ScGaO$_{3}$ (space group R32, no. 155) was studied in LDA, where its volume equals 10.4 Å³ per atom.
Experimentally, BaTiO3 (Amm2) at ambient pressure has a volume of 12.85 Å³/atom (diffraction). BaTiO$_{3}$ (space group Amm2, no. 38) (under 5 GPa) was studied in rigid-ion Morse (force field) (remark: doubtful), where its volume equals 12.5 Å³ per atom.
Within SevenNet-0 (machine-learned potential), B2 CoAl (space group Pm-3m) (at 10 GPa) is found to have a volume of 11.1 Å³ per atom.
In$_{2}$TlScI$_{6}$ (space group Fm$\bar{3}$m, no. 225) (under 8 GPa) was studied in PBEsol, where its volume equals 33.8 Å³ per atom.
Within PBEsol, InGaZnO$_{4}$ (space group R3m, no. 160) (ε_[11$\bar{2}$0] = -1%, uniaxial) is found to have a volume of 11.7 Å³ per atom.
Measurements on LuTaO4 (P2/c) find a volume of 11.92 Å³/atom (diffraction). LuTaO$_{4}$ (space group P1, no. 1) was studied in MACE-MPA-0 (machine-learned potential), where its volume equals 12.8 Å³ per atom.
GeSiO$_{4}$ (space group Cmmm, no. 65) was studied in MACE-MPA-0+D3(BJ) (machine-learned potential), where its volume equals 8.7 Å³ per atom.
SrCa3Zn2N4 (space group Amm2) was studied in PBE+D3(BJ), where its volume equals 16.6 Å³ per atom.